[HSE06 hybrid DFT] Rb3AsTeSeS2 [Pnma, No. 62]: volume per atom = 38.3 Å^3/atom
[r2SCAN+U] Sr2FeO3F [P4/nmm]: volume per atom = 14.0 Å^3/atom [experiment: volume = 14.05 Å³/atom (293 K, diffraction)]
[r2SCAN meta-GGA] IrCu2O4 [P2/m, No. 10]: largest site-resolved magnetic moment = 0.65 μ_B, magnetization = 0.13 T, magnitude of the spin polarisation of the Fermi-level density of states = 99 %, lowest energy among non-FM spin configurations, referenced to FM = -15 meV per magnetic atom
[r2SCAN+rVV10] RuY3Sb6 [P1, No. 1]: volume per atom = 27.4 Å^3/atom